Computed values

Q: What does HSE give for the barium titanium nitride BaTiN2 (P4/nmm, No. 129)?
A: The calculated max. energy gap near EF is 1.747 eV and the calculated gap between the highest occupied and lowest unoccupied levels is 1.747 eV.

Q: What does HSE06+D3(BJ) give for Al2PN (Cm, No. 8)?
A: The calculated max. energy gap near EF is 3.038 eV and the calculated gap between the highest occupied and lowest unoccupied levels is 3.038 eV.

Task: estimate the HISS result for neutral antisite Sn on the Si sublattice (site 8 of 8) in Sn3GeSi8 (P3m1, No. 156) (48 atoms per supercell).
Answer: calculated max. energy gap near EF 0.591 eV and calculated gap between the highest occupied and lowest unoccupied levels 0.591 eV

Task: estimate the HSE result for an Ag substitutional on Zn (site 2 of 2) in magnesium zinc oxide Mg4Zn3O7 (I4/mmm, No. 139) (x_Ag = 6.67%) (remark: doubtful: a hybrid seldom loses a moment, so this one has probably kept a false state from its start).
Answer: calculated max. energy gap near EF 2.396 eV, calculated gap between the highest occupied and lowest unoccupied levels 0.000 eV, total spin magnetic moment of the cell 0.000 μB and maximum local spin moment 0.000 μB

Task: estimate the HSEsol result for Ti2GeO6 (P4_2/mnm, No. 136).
Answer: calculated max. energy gap near EF 2.974 eV and calculated gap between the highest occupied and lowest unoccupied levels 2.974 eV

Q: What does B3PW91 give for a neutral Se vacancy (site 6 of 6) in Rb2Si2Se5 (C2/c) (36-atom cell)?
A: The calculated max. energy gap near EF is 3.748 eV and the calculated gap between the highest occupied and lowest unoccupied levels is 3.748 eV.

Q: What does HSE give for a C substitutional on Si in wurtz-stannite Cu2ZnSiS4 (1 of 4 replaced)?
A: The calculated max. energy gap near EF is 2.436 eV and the calculated gap between the highest occupied and lowest unoccupied levels is 2.436 eV.
When undoped Cu2ZnSiS4 (orthorhombic, wurtzite-derived, Pmn21) is measured, the band gap is 2.94 eV.

Q: What does B1WC give for a B substitutional on Ga (site 6 of 6) in In2Ga6P7As (R3m, No. 160) (1 of 18 replaced)?
A: The calculated max. energy gap near EF is 1.426 eV and the calculated gap between the highest occupied and lowest unoccupied levels is 1.426 eV.

Q: What does HSE give for a neutral vacant Pb site (site 4 of 4) in Pb7Se5Te2 (C2/m, No. 12) (42 atoms per supercell) (remark: doubtful: the k-mesh, or the interpolation on it, may be too coarse)?
A: The calculated max. energy gap near EF is 0.786 eV.

Task: estimate the r²SCAN result for a Ge substitutional on Si (site 8 of 10) in tin silicide SnSi5 (P1, No. 1) (1 of 30 replaced).
Answer: calculated max. energy gap near EF 0.353 eV and calculated gap between the highest occupied and lowest unoccupied levels 0.353 eV

Q: What does GGA-PBEsol give for the neutral Al self-interstitial in Al4As3Sb (P3m1, No. 156) (64 atoms per supercell)?
A: The calculated max. energy gap near EF is 0.595 eV and the calculated gap between the highest occupied and lowest unoccupied levels is 0.000 eV.

Task: estimate the r²SCAN result for a neutral Zn vacancy (site 2 of 3) in HgZn3S3Te (R3m) (32-atom cell).
Answer: calculated max. energy gap near EF 0.476 eV and calculated gap between the highest occupied and lowest unoccupied levels 0.000 eV

Task: estimate the rev-vdW-DF2 result for Al5P2As3 (C2, No. 5).
Answer: calculated max. energy gap near EF 1.611 eV and calculated gap between the highest occupied and lowest unoccupied levels 1.611 eV

Q: What does HSE give for the neutral Ti self-interstitial in ZrTi2GeO8 (Cm, No. 8) (36 atoms per supercell)?
A: The calculated max. energy gap near EF is 2.092 eV and the calculated gap between the highest occupied and lowest unoccupied levels is 1.030 eV.

Task: estimate the HSE result for a neutral vacant Ru site in ruthenium iron telluride RuFeTe4 (P2/m, No. 10) (24 atoms per supercell).
Answer: calculated max. energy gap near EF 0.601 eV and calculated gap between the highest occupied and lowest unoccupied levels 0.000 eV

Task: estimate the HSE result for neutral antisite As on the Ga sublattice in GaAl4P2As3 (R3m, No. 160) (70 atoms per supercell).
Answer: calculated max. energy gap near EF 1.003 eV and calculated gap between the highest occupied and lowest unoccupied levels 0.802 eV

Q: What does r²SCAN give for a Nb substitutional on La in rhombohedral LaAlO3 (1 of 8 replaced)?
A: The calculated max. energy gap near EF is 2.810 eV and the calculated gap between the highest occupied and lowest unoccupied levels is 0.893 eV.
Measurements on undoped LaAlO3 (perovskite, R-3c) find a band gap of 5.6 eV.

Q: What does DD-PBE0 give for a Te substitutional on Cl in Cs2SnCl4Br2 (I4/mmm, No. 139) (1 of 16 replaced)?
A: The calculated max. energy gap near EF is 3.101 eV, the calculated gap between the highest occupied and lowest unoccupied levels is 3.101 eV, the total spin magnetic moment of the cell is 1 μB and the maximum local spin moment is 0.619 μB.

Task: estimate the r²SCAN result for Pb2Cd2S3Te (P1, No. 1).
Answer: calculated max. energy gap near EF 0.889 eV and calculated gap between the highest occupied and lowest unoccupied levels 0.889 eV

Q: What does HSE06+D3 give for SnPt2S4Se2 (P3m1, No. 156)?
A: The calculated max. energy gap near EF is 1.247 eV and the calculated gap between the highest occupied and lowest unoccupied levels is 1.247 eV.

Task: estimate the PBEsol0 result for BiSb5Se6Te3 (P1, No. 1).
Answer: calculated max. energy gap near EF 1.322 eV and calculated gap between the highest occupied and lowest unoccupied levels 1.322 eV

Task: estimate the GGA-PBEsol result for a neutral Y vacancy in NaYTl2Cl6 (R-3) (40-atom cell).
Answer: calculated max. energy gap near EF 2.594 eV and calculated gap between the highest occupied and lowest unoccupied levels 0.290 eV

Q: What does LDA give for a Zr substitutional on Zn in chalcopyrite ZnSnP2 (1 of 10 replaced) (remark: doubtful: the moment doesn't fit the electron count, so bands are partly filled on this k-mesh)?
A: The calculated max. energy gap near EF is 0.799 eV and the calculated gap between the highest occupied and lowest unoccupied levels is 0.000 eV.
As measured, undoped ZnSnP2 (I-42d) has a band gap of 1.67 eV (295 K, band-to-band photoluminescence).

Q: What does HSE give for double perovskite Ba2MgMoO6?
A: The calculated max. energy gap near EF is 3.446 eV and the calculated gap between the highest occupied and lowest unoccupied levels is 3.446 eV.
In experiments on it, the band gap is 2.7 eV (powder, diffuse reflectance).

Task: estimate the TASK result for keatite (SiO2).
Answer: calculated max. energy gap near EF 8.664 eV and calculated gap between the highest occupied and lowest unoccupied levels 8.664 eV
Experiment gives SiO2 (phase not stated) a band gap of 9.0 eV (indirect).

Q: What does HISS give for a vanadium substitutional on Zr in a sheet of zirconium sulfide ZrS2 (x_V = 25%) (remark: doubtful: the run may have ended in a false, metastable or unconverged electronic or spin state)?
A: The calculated max. energy gap near EF is 1.352 eV, the calculated gap between the highest occupied and lowest unoccupied levels is 0.000 eV and the maximum local spin moment is 1.645 μB.

Task: estimate the DD-PBE0 result for a neutral vacant Cd site in francium cadmium selenide Fr2CdSe2 (Ibam, No. 72) (30 atoms per supercell).
Answer: calculated max. energy gap near EF 1.792 eV and total spin magnetic moment of the cell 2 μB

Task: estimate the HSE06+SOC result for a neutral vacant H site (site 2 of 2) in CsH4AlO2F4 (C2/c, No. 15) (24 atoms per supercell).
Answer: calculated max. energy gap near EF 4.889 eV, calculated gap between the highest occupied and lowest unoccupied levels 3.562 eV, total spin magnetic moment of the cell 1 μB and magnitude of the largest atomic orbital magnetic moment 0.007 μB

Q: What does HSE give for Te substituting for S (next to 3 Cd and 1 Mg) in MgCd4S5 (I-4) (5% Te)?
A: The calculated max. energy gap near EF is 2.385 eV and the calculated gap between the highest occupied and lowest unoccupied levels is 2.385 eV.

Task: estimate the HISS result for a sheet of As2O3.
Answer: calculated max. energy gap near EF 5.655 eV and calculated gap between the highest occupied and lowest unoccupied levels 5.655 eV

Q: What does HSE give for In3P2As (P1, No. 1)?
A: The calculated max. energy gap near EF is 1.011 eV and the calculated gap between the highest occupied and lowest unoccupied levels is 1.011 eV.

Task: estimate the HSE result for a Mg substitutional on Cu in Ba2CuO2F (R-3m, No. 166) (1 of 7 replaced).
Answer: calculated max. energy gap near EF 2.531 eV, calculated gap between the highest occupied and lowest unoccupied levels 0.739 eV, total spin magnetic moment of the cell 1 μB and maximum local spin moment 0.045 μB